crystal & symmetry & system & theory & remark & result & lab value \\
\hline
ordered Ba$_{0.5}$Sr$_{0.5}$TiO$_3$ & Amm2 & under biaxial strain of -1.5% in the (001) plane & PBE & - & strain-induced change in total energy 2.648 meV per atom; direction-averaged in-plane stress σ$_{ip}$ (positive for tension) -1.749 GPa & - \\
CuBiSe$_2$ & P3m1 & - & PBE & - & volume per atom 28.2 Å³/atom & - \\
ordered NbMoS$_{0.5}$Se$_{3.5}$ & P3m1 & uniaxial strain ε = +1.6% along [1$\bar{1}$00] & PBE+rVV10L & - & D(E) averaged from about 0.4 eV below to about 0.4 eV above E$_F$ 0.383 states/eV per atom & - \\
YInFe$_2$O$_6$ & R32 & - & WC & - & calculated band gap 0.00 eV & - \\
4H-silicon carbide & - & under biaxial strain of -1.2% in the (0001) plane & PBE & without LO-TO splitting & highest optical phonon frequency at Γ 906 1/cm & unstrained SiC (3-layer polytype, F-43m): highest zone-centre phonon = 795 cm⁻¹ (Raman) \\
ordered Cd$_{0.5}$Zn$_{0.5}$PtF$_6$ & P$\bar{1}$ & - & SevenNet-0+D3(BJ) (machine-learned potential) & - & E$_f$ -1.63 eV/atom & - \\
WGeSi & Cm & - & MACE-MPA-0 (machine-learned potential) & - & volume per atom 14.4 Å³/atom & - \\
WHf$_3$O$_8$ & Cmmm & - & r2SCAN & doubtful: the average over energy may be far from the value at the Fermi level itself, and can even change the other way & D(E) averaged from about 0.4 eV below to about 0.4 eV above E$_F$ 0.503 states/eV per atom & - \\
magnesium tin nitride (MgSnN$_2$) & R3m & - & PET-OMAD-S (machine-learned potential) & - & E$_f$ -0.34 eV/atom & - \\
cubic perovskite potassium nickel trifluoride & - & - & PBE & - & cell length a 4.058 Å; mass per unit volume 3.845 g cm⁻³; mean nearest-neighbour (NN) spacing 2.197 Å & a = 4.015 Å (cubic perovskite), density = 3.986 g/cm³ (cubic perovskite, 298 K, X-ray density) \\
AlGa3P4 & P-43m & +3% biaxial strain in the (001) plane, other dimensions held & PBE+D3(BJ) & - & strain-induced change in total energy 20.82 meV per atom; direction-averaged in-plane stress σ$_{ip}$ (positive for tension) 5.143 GPa & - \\
BaPbH6 & R-3m & at 8 GPa & WC & - & calculated band gap 0.00 eV & - \\
Ti$_2$N$_2$O & Cmc2$_1$ & - & PBEsol & - & G$_{VRH}$ 27.96 GPa; E$_{VRH}$ 76.97 GPa; Poisson's ratio ν$_H$ in the Hill approximation 0.377; longitudinal sound velocity v$_l$ (polycrystalline) 7.033 km s⁻¹; S-wave velocity of the polycrystalline material 3.131 km s⁻¹ & - \\
Fe$_2$CoNi & P4/mmm & - & PBE & - & D(E) averaged from about 0.2 eV below to about 0.2 eV above E$_F$ 1.161 states/eV per atom; mean Fermi speed 2.423 10⁵ m/s; spin polarization around the Fermi energy -75.27 %; largest atomic spin magnetic moment 2.711 μ_B & - \\
Au$_2$AgSn & P$\bar{6}$m2 & - & LAK & - & D(E) averaged from about 0.2 eV below to about 0.2 eV above E$_F$ 0.462 states/eV per atom & - \\
Li$_2$MgPb & P6$_3$/mmc & - & MACE-MPA-0 (machine-learned potential) & - & E$_f$ -0.21 eV/atom & - \\
Na2Co2Ge2O7 & Ama2 & - & PBE+U & - & largest atomic spin magnetic moment 2.680 μ_B & - \\
ZrSnS4 & - & sheet, +2% uniaxial strain in its plane, at right angles to a shortest lattice vector, other dimensions held & LDA & - & electron affinity 6.53 eV & - \\
Eu3La3Ga2O10 & Fmm2 & - & PBEsol & - & largest atomic spin magnetic moment 6.453 μ_B & - \\
TiSiN$_2$O & Cc & - & SevenNet-0+D3(BJ) (machine-learned potential) & - & volume per atom 14.2 Å³/atom & - \\
cubic perovskite lead metastannate & Pm$\bar{3}$m & uniaxial strain ε = -1% along [001] & PBEsol & - & effective mass of electrons 0.25 m0 & - \\
theta-tantalum mononitride & - & - & r2SCAN & - & volume per atom 10.8 Å³/atom & volume = 10.78 Å³/atom (diffraction) \\
Ru$_3$Ag & Immm & - & PET-MAD-S 1.6 (machine-learned potential) & - & E$_f$ 0.57 eV/atom & - \\
ordered Ba$_{0.5}$Ca$_{0.5}$Ga$_2$O$_4$ & Imm2 & under biaxial strain of +2% in the (001) plane & PBEsol & - & cell length a 8.358 Å; lattice constant b 9.341 Å; lattice constant c 5.079 Å; mass per unit volume 4.894 g cm⁻³; mean nearest-neighbour (NN) spacing 1.952 Å; smallest first-neighbour distance of gallium 1.852 Å & Ba0.5Ca0.5Ga2O4 (Imm2): a = 8.254, b = 9.208, c = 5.161 Å (293 K, diffraction, on the paper's own axes) \\